Crystal	Symmetry	System	Theory	Remark	Result	experimental value
LiSc2NbO6	No. 6	-	DFT-PBEsol	-	calculated band gap 3.70 eV	-
Mg2PCl	No. 156	-	DFT-PBE	-	calculated widest gap near the Fermi level 1.777 eV; calculated gap between filled and empty levels 1.777 eV	-
HfPtSi	No. 62	(010)-oriented surface, slab thickness = 5.9 Å	rev-vdW-DF2	doubtful: it includes the strain energy of another functional's geometry	surface energy 2.52 J/m²	-
Ca3SSe2	P-6m2	(11-20) surface, 4.1 Å film	revPBE+D3(BJ)	doubtful: it includes the strain energy of another functional's geometry	surface energy 0.89 J/m²	-
ZrTiN	No. 65	-	PET-OMAD-S (machine-learned potential)	-	shear modulus (Hill average) 118.0 GPa; Young's modulus (Hill average) 291.4 GPa	-
ordered Zr0.5Ti0.5SnS4	-	nanosheet	revPBE	-	ionization potential 6.42 eV	-
MnP-type PdGe	Pnma	-	PET-OMat-S (machine-learned potential)	-	volume 16.6 Å³ per atom	volume 15.75 Å³/atom (diffraction)
Pt2GeSi	-	(100) film, about 7 Å thick (on the ordered crystal's own axes), with Ti for the outermost Ge	r²SCAN+SOC	-	density of states within about 0.2 eV of the Fermi level 0.378 states/eV per atom	-
stishovite (SiO2)	-	(001)-oriented surface, slab thickness = 5.4 Å	DFT-PBE	-	electron affinity 3.66 eV	SiO2 (phase not stated): electron affinity 0.9 eV
MgZn3O4	R3m	-	DFT (LDA)	-	calculated smallest direct gap 0.966 eV	Mg0.25Zn0.75O (alloy, wurtzite, P63mc): band gap 3.8 eV (film, 300 K, optical absorption)
WMoSe3Te	P3m1	Ta substituting for W, 1 in 4	DFT-HSE06	doubtful	net spin moment of the cell 0.500 μB; largest spin moment on one atom 0.087 μB	-
In2PAs	R3m	(11-20) surface, 4.3 Å film	DFT-PBE	-	ionization potential 5.25 eV	-
BiSbTe3	R3m	sheet, 1 layer	PET-OMat-S+D3(BJ) (machine-learned potential)	-	energy of formation -0.09 eV per atom	-
In2SiS	R3m	(11-20) surface, 8.5 Å film	r²SCAN+rVV10	-	ionization potential 5.05 eV	-
ordered Mg0.8Zn0.2S	No. 12	(100)-oriented surface, slab thickness = 5.3 Å	DFT-r2SCAN	-	ionization potential 5.26 eV	-
monoclinic HfO2	-	-	HSE06@PBE	-	calculated smallest direct gap 5.897 eV	smallest direct gap 5.61 eV (monoclinic, powder, 300 K, diffuse reflectance)
ordered Ge0.25Si0.75O2	No. 12	Ag(Si) center (site 2 of 2), substitution level 1/9	DFT-PBEsol	-	net spin moment of the cell 1 μB; largest spin moment on one atom 0.357 μB	-
Re2Ni4GaAl	C2/m	(100) surface, 3.5 Å film	DFT-PBEsol	-	density of states within about 0.2 eV of the Fermi level 1.402 states/eV per atom	-
TiSn2Se6	R-3	sheet, 1 layer	rev-vdW-DF2	-	work function 6.05 eV	-
SnCuO2	P4mm	sheet, 3 layers	LDA+U	doubtful	density of states within about 0.2 eV of the Fermi level 0.444 states/eV per atom	-
BeCd4Se2Te3	Cm	(010) surface, 4.3 Å film	HSE06@PBE	-	calculated band gap 2.86 eV	-
BaZnF4	No. 36	(110)-oriented surface, slab thickness = 12.1 Å	DFT-PBEsol	-	mean distance to the nearest neighbour 2.086 Å; distance between the film's outermost nuclei 11.13 Å; shortest distance between two atoms 1.948 Å	-
CoNiSi4	No. 123	(101)-oriented surface, slab thickness = 6.2 Å	DFT-PBE	-	work function 5.02 eV	-
GaAl2Sb3	No. 156	neutral V(Sb) center (next to 1 Al and 3 Ga), periodic cell with 24 atoms	HSE06+D3(BJ)	doubtful: the step to a band edge, which was taken from another method's bands, may not hold here	calculated gap between filled and empty levels 0.000 eV	-